Computed values

Cd₅HgS₂Se₄ [P1] was studied in Stillinger-Weber (force field), where its aggregate shear-wave velocity VS equals 2.314 km/s and its Debye temperature (elastic) equals 256.1 K.
Within r²SCAN, the (11-20) face of SrPdP [P6₃/mmc] (8.2 Å film) is found to have a specific surface energy of 1.12 J m⁻².
The (11-20) face of Si₄C [R-3m] (7.0 Å film) was studied in AM05 (remark: doubtful), where its N(E) within ~0.2 eV of EF equals 0.355 states/eV per atom.
A rhodium substitutional in bcc gold (1 in 32) was studied in HISS, where its N(E) within ~0.4 eV of EF equals 0.258 states/eV per atom.
Within MS0, neutral hydrogen in an interstitial position in ordered In₀.₅Ga₀.₅N [Pc] (32-atom cell) is found to have a calculated largest gap near EF of 0.670 eV and a calculated E_gap (HOMO-LUMO) of 0.000 eV. In experiments on In0.5Ga0.5N (alloy, wurtzite, P63mc), the band gap is 1.75 eV (film, 295 K, optical absorption).
Within MACE-MPA-0 (machine-learned potential), Ba₂Sr₂Ir₂O₉ [P-3m1] is found to have a Hill shear modulus of 40.64 GPa, a Young's modulus (Voigt–Reuss–Hill average) of 103.3 GPa, an elastic tensor component C11 of 129.7 GPa, an elastic tensor component C12 of 50.97 GPa, an elastic tensor component C13 of 50.85 GPa and an elastic tensor component C33 of 115.0 GPa.
YNi₂Zn [Pmma] was studied in HSE06, where its calculated bandgap energy equals 0.00 eV.
Within r²SCAN+D3(BJ), a neutral missing selenium atom (site 8 of 8) in ordered In₀.₈₇₅Ga₀.₁₂₅Se [P3m1] (48-atom cell) is found to have a mean radial displacement of the defect's first coordination shell (positive outward) of -0.383 angstrom and a largest displacement of a host atom of 0.385 angstrom.